Al2CuAg [Cm, #8], +1.6% [001] uniaxial strain | vdW-DF | volume 16 Å³ per atom
AlInSc6N8 [Pmmm, #47] | PET-OMat-S+D3(BJ) (machine-learned potential) | volume 11 Å³ per atom
cassiterite (stannic oxide), at a pressure of 6 GPa | PBEsol | volume 12 Å³ per atom; vs observed: SnO2 (P42/mnm) at ambient pressure: volume = 11.91 Å³/atom (diffraction)
layered TiLiO2, -0.8% [1-100] uniaxial strain | PBE | volume 9 Å³ per atom
Zn3S2Se [Cm, #8], Cm site ordering | Stillinger-Weber (force field) | volume 21 Å³ per atom
SmSbTe [P4/nmm, #129], (110) biaxial strain, ε = +1% | PBE | volume 31 Å³ per atom
FeLiP [P4/nmm, #129], +1.5% [110] uniaxial strain | PET-OMAD-S (machine-learned potential) | volume 13 Å³ per atom
ReMg4N4 [P-43m, #215] | MACE-MPA-0 (machine-learned potential) | volume 13 Å³ per atom
GaInNSb [Pmc21, #26], -2% [001] uniaxial strain | PBEsol | volume 21 Å³ per atom
Fe4GeSi3 [R3, #146], (0001) biaxial strain, ε = +2% | PBEsol | volume 11 Å³ per atom
V5Na4O12 [P-3, #147] | PBE+U | volume 11 Å³ per atom
RuOS [Cmmm, #65] | PET-OMAD-S (machine-learned potential) | volume 13 Å³ per atom
GeC [Cm] | PBE | volume 15 Å³ per atom
WS3 (tungsten trisulphide) [P4/ncc, #130], at a pressure of 6 GPa | PBEsol | volume 20 Å³ per atom
In2GeSiO7 [Cm, #8] | PBE | volume 13 Å³ per atom
LaAlO3 (lanthanum aluminum oxide) [P63/mmc, #194] | PBE | volume 14 Å³ per atom; vs observed: LaAlO3 (Pm-3m): volume = 11.11 Å³/atom (diffraction)
Sc2Cs2SO3 [R-3m, #166] | LDA | volume 26 Å³ per atom
ZnSc2Si [P4/mmm, #123], at a pressure of 3 GPa | PET-OMAD-S (machine-learned potential) (remark: doubtful: it relaxed to a cell whose proportions differ from the given one's by over 8%) | volume 17 Å³ per atom
Ga2B2N3P [P3m1, #156] | PBE+D3(BJ) | volume 12 Å³ per atom
ZnCu2O4 [I41/amd, #141] | CHGNet 0.3.0 (machine-learned potential) | volume 11 Å³ per atom
ReVMo2S8 [Pmm2, #25], (010) biaxial strain, ε = +1% | PBE+D3(BJ) | volume 17 Å³ per atom
sulvanite-type copper tantalum selenide [P-43m, #215] | LDA+U | volume 21 Å³ per atom
beta-mercuric sulfide [F-43m, #216] | r²SCAN+D4 | volume 26 Å³ per atom; vs observed: volume = 25.05 Å³/atom (diffraction)
FeCdSSe [Cm, #8] | PBEsol | volume 23 Å³ per atom